DFT results

Q: What does DFT (LDA) give for PtNi [R-3m]?
A: The average DOS within approximately ±0.2 eV of the Fermi level is 1.625 states/eV per atom, the ⟨v<sub>F</sub>⟩ is 3.196 10⁵ m/s, the electron spin polarization in an energy window around E<sub>F</sub> is -55.25 % and the maximum site-projected spin moment is 0.705 μB.
Experimentally, Ni0.5Pt0.5 (alloy, Fm-3m) has an ordered moment of 0.28 μB (for Ni, magnetic diffuse neutron scattering).

Q: What does optB86b-vdW give for Ni<sub>5</sub>Ge<sub>3</sub> [C2/c] (biaxial ε<sub>∥</sub> = -1%, (100) plane)?
A: The average DOS within approximately ±0.4 eV of the Fermi level is 0.520 states/eV per atom.

Q: What does DFT-PBEsol give for NiAs-type VP [P63/mmc]?
A: The mean atomic volume is 13.0 A^3/atom.
In the lab, it shows a volume of 13.62 Å³/atom (diffraction).

Q: What does PW91 give for HgZnTe<sub>2</sub> [P4/mmm]?
A: The average DOS within approximately ±0.2 eV of the Fermi level is 0.435 states/eV per atom and the ⟨v<sub>F</sub>⟩ is 7.772 10⁵ m/s.